Calculated properties

[HSE] H2PtO2 (P-3m1): calculated band gap = 0.00 eV
[GGA-PBE] ordered PbSe0.25Te0.75 (P3m1): electron effective mass = 0.28 m_0
[GGA-PBEsol] In2GeSiO7 (Cm): unit cell dimension a = 6.599 angstrom, b = 8.770 angstrom, c-axis length = 4.848 angstrom, mass density = 5.352 g/cm³, mean nearest-neighbour (NN) spacing = 1.763 angstrom, conventional-cell β = 102.0 degrees
[SevenNet-0 (machine-learned potential)] ordered Sc0.75Ga0.25N (P4/mmm): arithmetic mean of the Voigt and Reuss shear moduli = 124.8 GPa, Young's modulus (Voigt–Reuss–Hill average) = 316.1 GPa, elastic stiffness c11 = 406.1 GPa, elastic stiffness c12 = 143.6 GPa, elastic stiffness c13 = 142.0 GPa, elastic stiffness c33 = 366.1 GPa
[HSE06@PBE] ordered Sn1.5Ge1.5N4 (R3), +1.6% biaxial strain in the (0001) plane: calculated minimum vertical band gap = 0.993 eV
[GGA-PBEsol] intermetallic MnAlPb (P4/nmm), on the lattice of MnAlGe: average DOS within approximately ±0.2 eV of the Fermi level = 0.577 states/eV per atom, spin polarisation of the electronic states near the Fermi level = -64.92 %, maximum local spin moment = 1.572 μB
[SCAN] zirconium tungsten boride (ZrWB4) (P-6m2) (remark: doubtful: it includes the strain energy of another functional's geometry): E_f = -0.46 eV atom⁻¹
[PET-MAD-S 1.6 (machine-learned potential)] magnesium vanadium oxide (Mg4V2O9) (P-3c1): lowest Γ-point phonon frequency excluding acoustic modes (imaginary reported as negative) = 92.03 cm-1
[r2SCAN+rVV10] CoPt3GeSi3 (Pm), +1% biaxial strain in the (010) plane: atomic volume = 14.5 Å3/atom
[GGA-PBE] NaSb3O9 (P6/mmm): atomic volume = 14.8 Å3/atom
[PBE+D3(BJ)] ScSbSTe2 (R3m) (remark: without LO-TO splitting): highest Γ-point phonon frequency = 257 cm-1
[SCAN] ScGaN2 (R-3m): atomic volume = 10.4 Å3/atom
[SevenNet-l3i5 (machine-learned potential)] K4PbI6 (Pbam), +3% uniaxial strain along [001]: E_strain = 2.136 meV atom⁻¹, tension-positive uniaxial stress = 0.503 GPa
[r²SCAN] Ruddlesden–Popper Li2SrTa2O7 (I4/mmm): lowest Γ-point phonon frequency excluding acoustic modes (imaginary reported as negative) = 73.12 cm-1
[SevenNet-0 (machine-learned potential)] alpha-Sn (remark: without LO-TO splitting): highest Γ-point phonon frequency = 155 cm-1 [expt.: Sn (diamond cubic (alpha-Sn), Fd-3m): highest zone-centre phonon 198 cm⁻¹ (film, 300 K, Raman spectroscopy)]
[MACE-MPA-0 (machine-learned potential)] niobium titanium oxide (NbTiO4) (Pmn21): E_f = -2.89 eV atom⁻¹